Computed values

## C3Hf2Nb2 (I4/mmm)
optB88-vdW results
calculated E_gap: 0.00 eV

## AlO4P (I-4)
r2SCAN+D4 results
calculated E_gap: 6.62 eV
measured: AlO4P (phase not stated): optical gap 8.1 eV

## GeSi3 (P3m1), -3% biaxial strain in the (0001) plane
DFT-PBEsol results
C44: 45.15 GPa
E_strain: 26.28 meV atom⁻¹
average of the two in-plane principal stresses (tension taken as positive): -7.114 GPa
ν_H: 0.260
polycrystalline longitudinal elastic wave velocity v_l: 7.502 km s⁻¹
transverse elastic wave velocity in the polycrystal: 4.270 km s⁻¹

## half-Heusler ScAuSn (F-43m)
DFT-r2SCAN results
calculated minimum direct band gap: 1.491 eV

## akimotoite (MgO3Si)
DFT-PBEsol results
remark: doubtful
reciprocal of the direction-averaged inverse hole effective mass: 2.202 m0

## CGeLi2 (P6_3/mmc)
DFT-PBEsol results
lowest optical phonon frequency at Γ (imaginary shown as negative): 31.53 cm⁻¹

## w-InN, at 20 GPa
PBEsol+D3(BJ) results
calculated E_gap: 0.25 eV
measured: InN (P63mc) at ambient pressure: band gap 0.7 eV (photoluminescence)

## fcc Al, at 5 GPa
DFT-PBEsol results
λ_ep: 0.346
mean free path l_e of conduction electrons at 300 K: 27.89 nm
measured: Al (Fm-3m) at ambient pressure: electron–phonon coupling constant 0.38 (by McMillan's formula)